Calculated properties

formula  space group  system  method  remark  result  measured
InGa2BSb4  P-4m2  -  r2SCAN meta-GGA  -  density 5.688 g/cm³; mean distance to the nearest neighbour 2.574 Å; lattice constant a 4.231 Å; lattice constant c 12.26 Å; mean distance from the Sb site to its 4 nearest neighbours 2.618 Å  -
FeCoNi2  I4/mmm  -1.2% isotropic strain within the (001) plane  optPBE-vdW  -  net moment 1.38 μB/atom  -
NaS8  Cm  under 1.5 GPa  HSE06 hybrid DFT  -  density of states within about 0.2 eV of the Fermi level 0.155 states/eV per atom  -
TaNb6  I4/mmm  +1.6% isotropic strain within the (001) plane  DFT (PBEsol)  -  volume 17.8 Å³/atom  -
C12H16Cl4N2O6Pt  P-1  under 4 GPa  rVV10  -  volume 9.5 Å³/atom  C12H16Cl4N2O6Pt (P-1) at ambient pressure: volume 11.36 Å³/atom (173 K, diffraction)
Zr6IrCo  I4/mmm  -  DFT (PBEsol)  -  volume 19.3 Å³/atom  -
MnFe6Al5  Cmmm  -1% isotropic strain within the (001) plane  DFT (PBEsol)  -  volume 11.2 Å³/atom  -
Ni2CuTi5  Imm2  -  rev-vdW-DF2  doubtful: it includes the strain energy of another functional's geometry  energy of formation -0.13 eV/atom  -
Ir8Co  I4/mmm  -  HSE06 hybrid DFT  without LO-TO splitting  top optical phonon 214 cm-1  -
C11b Cr2Al  -  under uniaxial strain of +1% in the [001] direction  DFT (PBEsol)  -  volume 12.3 Å³/atom  -
NaAgO2  Pmmm  -  GW (G0W0 from r2SCAN)  -  calculated band gap 1.99 eV  -
USbBi  P4/nmm  +1.2% isotropic strain within the (001) plane  r2SCAN meta-GGA  doubtful: the cell isn't fully relaxed  density of states within about 0.4 eV of the Fermi level 1.136 states/eV per atom; largest spin moment on one atom 2.422 μB; energy relative to the unstrained cell 5.940 meV/atom; mean in-plane stress, positive in tension 0.951 GPa  -